Computed values

tetragonal Zn₅S₂SeTe₂ (I4̄m2, No. 119); PET-OMAD-S (machine-learned potential); Hill-averaged shear modulus G_H: 28.00 GPa; Young's modulus (Voigt–Reuss–Hill average): 72.86 GPa; elastic stiffness c11: 106.6 GPa; elastic stiffness c12: 29.13 GPa; elastic stiffness c13: 48.76 GPa; elastic stiffness c33: 82.42 GPa
monoclinic PdPTe (Cm, No. 8), -2% axial strain in the [100] direction; DFT (LDA); lattice constant a: 6.769 angstrom; b-axis lattice constant: 3.665 angstrom; lattice parameter c: 4.638 angstrom; density: 7.662 g/cm^3; average nearest-neighbor distance: 2.456 angstrom; minimum distance from Te to its nearest neighbors: 2.626 angstrom
monoclinic SnHfSiO₆ (P2, No. 3), uniaxially strained by +2% along [010], zero transverse strain; PET-OMAD-S (machine-learned potential); ΔE vs. the undeformed cell: 2.429 meV/atom; σ_uniaxial (tensile > 0): 1.980 GPa
tetragonal NaO₄I (I4₁/a, No. 88), +2.4% axial strain in the [110] direction; CHGNet 0.3.0 (machine-learned potential) (remark: without LO-TO splitting); highest-frequency Γ mode without LO–TO splitting: 754 1/cm [expt.: unstrained NaO4I (I41/a): highest zone-centre phonon 847.3 cm⁻¹ (powder, 293 K, Raman)]